Calculated properties

ordered PbSe$_{0.8}$Te$_{0.2}$ (space group C2/m), at 0.5 GPa by r2SCAN → volume 30.2 Å³ per atom
ScCu$_{2}$ (space group I4/mmm), at 10 GPa by PBEsol → volume 13.5 Å³ per atom
Ni$_{6}$MnO$_{8}$ (space group R$\bar{3}$m), -0.5% biaxial strain in the (0001) plane by PBE → volume 9.6 Å³ per atom; vs expt.: unstrained Ni6MnO8 (Fm-3m): volume = 9.60 Å³/atom (diffraction)
Fe2CoPt2Ir3 (space group Pmm2), -2% biaxial strain in the (010) plane by PBEsol → volume 13.0 Å³ per atom